Computed values

Formula  Space group  System  Functional  Remark  Ionization energy [eV]  lab value
ordered PbS$_{0.5}$Te$_{0.5}$ (11-20)  R-3m, rhombohedral  4.4 Å thick  DFT-PBE  -  4.85  -
ordered PtS$_{0.5}$Se$_{1.5}$  Pm, monoclinic  sheet, 2-layer stack  DFT-PBE  doubtful  5.32  -
α-germanium monotelluride (11-20)  R3m, rhombohedral  12.5 Å thick  DFT-r2SCAN  -  4.75  -
molybdenum(IV) telluride  -  sheet  SCAN  -  4.99  -
AgInAsI (11-20)  R3m, rhombohedral  6.5 Å thick  DFT (LDA)  -  5.49  -
ordered Cd$_{0.4}$Zn$_{0.6}$S$_{0.6}$Se$_{0.4}$ (11-20)  R3m, rhombohedral  4.0 Å thick  revTPSS  -  6.02  -
α-cadmium(II) sulfate (100)  -  16.4 Å thick  PBE+D3(BJ)  -  7.33  -
Zn$_2$CdHg$_3$Te$_6$ (010)  Cm, monoclinic  20.1 Å thick  DFT-PBEsol  -  4.97  -
In$_2$NP (110)  Pmc2$_1$, orthorhombic  10.0 Å thick  DFT-PBEsol  -  5.26  -
zinc(II) oxide (10-10)  -  11.2 Å thick  LDA+U  -  6.60  ionisation energy = 7.82 eV ((10-10) face)
Ge$_2$N$_2$O (010)  Cmc2$_1$, orthorhombic  11.6 Å thick  PBE+D3  -  6.52  -
LuScAlN3  Imm2  (010) surface, 6.8 Å film  DFT (LDA)  -  3.86  -
AlB$_2$P$_2$As (11-20)  P3m1, trigonal  3.5 Å thick  DFT-PBE  -  5.63  -
zinc germanium dinitride (11-20)  R3m, rhombohedral  6.4 Å thick  DFT-HSE06  -  6.36  -
InGaN2  Pmn21  (100) surface, 5.1 Å film  HSE06@PBE  -  6.14  -
bismuth(III) telluride  R-3m, rhombohedral  sheet, layer number N = 1  PBEsol+D3  -  5.39  Bi2Te3 (R-3m): ionisation energy = 5.3 eV (photoemission threshold)
BiSbTe$_3$  Cm, monoclinic  sheet, 2-layer stack  PBE+D3(BJ)  -  4.83  -
CaAl$_2$Si$_2$  -  (11-20) film, ~8 Å thick  DFT-PBE  -  3.88  -
GaS  P-6m2  sheet, 1 layer  r2SCAN+D3(BJ)  -  6.46  GaS (P63/mmc): ionisation energy = 6.5 eV
4H-tin(IV) sulfide  P6$_3$mc, hexagonal  sheet, 4-layer stack  PBE+D3(BJ)  doubtful  6.61  SnS2 (P-3m1): ionisation energy = 6.44 eV (single crystal, 300 K, slight surface contamination, possible band bending, XPS)
gallium(III) antimonide (110)  -  8.6 Å thick  DFT-HSE06  -  4.89  ionisation energy = 4.76 eV (single crystal, (110) face, photoelectric threshold)
zinc-blende GaP  F-43m  (110) surface, 9.6 Å film  HSE06@PBE  -  5.75  ionisation energy = 6.01 eV ((110) face)
Sc2O3  R-3c  (0001) surface, 7.1 Å film  DFT-PBE  -  8.34  -
IrSbS  Pmn21  (100) surface, 3.8 Å film  PBE0@PBE  -  5.62  -
ordered RbCl$_{0.5}$I$_{0.5}$ (110)  P4/mmm, tetragonal  5.8 Å thick  revPBE+D3(BJ)  -  4.83  -
PbCdSeTe (11-20)  R3m, rhombohedral  6.4 Å thick  DFT (LDA)  -  5.13  -
2H-gallium(III) arsenide (10-10)  -  3.5 Å thick  DFT-PBE  -  5.20  GaAs (F-43m): ionisation energy = 5.5 eV (photoemission threshold)
CuTaO$_3$ (11-20)  R-3c, rhombohedral  10.3 Å thick  RPBE  -  5.47  -
ordered PtSSe$_{0.5}$Te$_{0.5}$  P3m1, trigonal  sheet, layer number N = 1  PBE+D3(BJ)  doubtful  5.42  -
Ga2TeSe  -  sheet  HSE06@PBE  doubtful  5.87  -
PdSbTe  P213  (001) surface, 6.6 Å film  DFT-PBE  -  4.65  -
ordered K$_{0.8}$Na$_{0.2}$Cl (010)  Immm, orthorhombic  9.2 Å thick  DFT (LDA)  -  6.46  -